Simulation summary

| compound | symmetry | case | experiment | theory | remark | result |
|---|---|---|---|---|---|---|
| hafnium zirconium tantalum nitride HfZr2TaN4 | No. 156 | - | - | hybrid DFT (HSE06) | - | density of states within about 0.2 eV of the Fermi level 0.309 states/eV per atom |
| TaSi2C3 | P3m1 | - | - | SCAN | - | density of states within about 0.2 eV of the Fermi level 0.350 states/eV per atom |
| strontium copper zinc oxide Sr2CuZnO4 | No. 123 | -1% biaxial strain in the (001) plane | - | DFT (PBEsol) | - | density of states within about 0.2 eV of the Fermi level 0.083 states/eV per atom; energy relative to the unstrained cell 2.169 meV/atom; mean in-plane stress, positive in tension -2.281 GPa |
| AlPd2Ga | Cmcm | - | - | SG4 | - | density of states within about 0.2 eV of the Fermi level 0.338 states/eV per atom |
| Pt-Pb compound Pt5Pb | No. 65 | - | - | DFT (PBEsol) | - | density of states within about 0.2 eV of the Fermi level 0.946 states/eV per atom; shear modulus (Hill average) 43.17 GPa; Young's modulus (Hill average) 121.7 GPa; Poisson's ratio (Hill average) 0.410; longitudinal speed of sound in a polycrystal 3.741 km/s; transverse speed of sound in a polycrystal 1.463 km/s |
| calcium gold arsenide CaAuAs | No. 187 | - | - | hybrid DFT (HSE06) | - | density of states within about 0.2 eV of the Fermi level 0.174 states/eV per atom; mean Fermi velocity 6.030 10⁵ m/s |
| Ru-Pt-Ni compound Ru2PtNi | No. 99 | - | - | DFT (r2SCAN) | - | density of states within about 0.2 eV of the Fermi level 1.176 states/eV per atom; mean Fermi velocity 3.943 10⁵ m/s; Drude plasma energy (mean over directions) 6.959 eV; Drude plasma energy (in the basal plane) 7.452 eV; Drude plasma energy (along c) 5.850 eV; resistivity times mean free path, ρλ (mean over directions) 5.086 10⁻¹⁶ Ω m² |
| Li | Im-3m | +2.4% uniaxial strain along [001] | unstrained Li (Im-3m): plasma energy 6.4 eV (Drude fit to optical data) | WC | - | density of states within about 0.2 eV of the Fermi level 0.484 states/eV per atom; mean Fermi velocity 8.411 10⁵ m/s; Drude plasma energy (mean over directions) 6.652 eV; Drude plasma energy (in the basal plane) 6.661 eV; Drude plasma energy (along c) 6.633 eV; resistivity times mean free path, ρλ (mean over directions) 9.640 10⁻¹⁶ Ω m² |
| Nb-Rh compound NbRh | No. 123 | -0.8% biaxial strain in the (100) plane | - | DFT (PBEsol) | - | density of states within about 0.2 eV of the Fermi level 0.804 states/eV per atom; mean Fermi velocity 6.122 10⁵ m/s; energy relative to the unstrained cell 2.512 meV/atom; mean in-plane stress, positive in tension -3.383 GPa |
| barium zinc germanide Ba2ZnGe | No. 38 | on the lattice of Ba2SnGe | - | PBEsol+D3(BJ) | - | density of states within about 0.2 eV of the Fermi level 0.901 states/eV per atom; mean Fermi velocity 2.132 10⁵ m/s |
| CuCoZnGa | F-43m | - | - | AM05 | - | density of states within about 0.2 eV of the Fermi level 0.603 states/eV per atom; mean Fermi velocity 5.015 10⁵ m/s; spin polarisation near the Fermi level -8.32 %; largest spin moment on one atom 0.200 μB |
| zinc lead arsenide ZnPbAs2 | No. 160 | on the lattice of ZnSnAs2 | - | DFT (r2SCAN) | - | density of states within about 0.2 eV of the Fermi level 0.093 states/eV per atom |
| scandium zirconium phosphide ScZrP2 | No. 141 | - | - | DFT (LDA) | - | density of states within about 0.2 eV of the Fermi level 0.356 states/eV per atom |
| Ti2RuMoC4 | P2/m | - | - | DFT (r2SCAN) | - | density of states within about 0.2 eV of the Fermi level 0.301 states/eV per atom |
| L21 AlNi2Zr | - | - | - | optB88-vdW | - | density of states within about 0.2 eV of the Fermi level 0.811 states/eV per atom; mean Fermi velocity 3.404 10⁵ m/s |
| Al3CuLa2CaGe2 | No. 38 | - | - | DFT (r2SCAN) | - | density of states within about 0.2 eV of the Fermi level 0.431 states/eV per atom |
| Hf3ZrSn2 | P-4m2 | -0.5% biaxial strain in the (001) plane | - | DFT (PBEsol) | - | density of states within about 0.2 eV of the Fermi level 0.663 states/eV per atom; energy relative to the unstrained cell 0.614 meV/atom; mean in-plane stress, positive in tension -0.793 GPa |
| Sc-La compound ScLa | No. 129 | - | - | mBEEF | - | density of states within about 0.2 eV of the Fermi level 1.607 states/eV per atom |
| Pt-Au-Zn compound Pt2AuZn3 | No. 123 | - | - | AM05 | - | density of states within about 0.2 eV of the Fermi level 0.261 states/eV per atom |
| Ni7Ag | Fm-3m | on the lattice of Pd7Ag | - | DFT (PBEsol) | doubtful | density of states within about 0.2 eV of the Fermi level 2.042 states/eV per atom |
| cesium hexabromotungstate(V) | No. 166 | - | - | AM05 | - | density of states within about 0.2 eV of the Fermi level 1.293 states/eV per atom |
| Y-Rh-Pt-Zn compound YRhPtZn | No. 216 | - | - | hybrid DFT (HSE06) | - | density of states within about 0.2 eV of the Fermi level 0.396 states/eV per atom; mean Fermi velocity 4.803 10⁵ m/s |
| titanium sulfide Ti5S4 | No. 87 | - | - | vdW-DF3-opt1 | - | density of states within about 0.2 eV of the Fermi level 0.772 states/eV per atom |
| Hf-Ti-Ag compound HfTiAg2 | No. 99 | - | - | r2SCAN-L | - | density of states within about 0.2 eV of the Fermi level 0.591 states/eV per atom; mean Fermi velocity 4.061 10⁵ m/s |